Calculated properties

With r²SCAN, we obtain for MgF2 [P42/nmc] a cell volume per atom of 10.5 Å³/atom. Measurements on MgF2 (P42/mnm) find a volume of 10.87 Å³/atom (diffraction). Calculations on LiCo4Ge2P10 [C2/m, monoclinic] with a learned potential, which relaxed it where DFT didn't yield a MLIP-relaxed volume of 13.98 Å³/atom, a MLFF formation energy at the MLFF-optimized geometry of -0.424 eV atom⁻¹ and an energy above the convex hull after relaxation with a machine-learned potential alone of 81 meV atom⁻¹. Calculations on Pd2CuZn [P4/mmm] with r²SCAN yield an elastic shear modulus of 62 GPa and an E-modulus of 165 GPa. Calculations on YAl3C3 [P6_3/mmc, hexagonal] with r2SCAN+rVV10 yield a me* of 0.32 m0.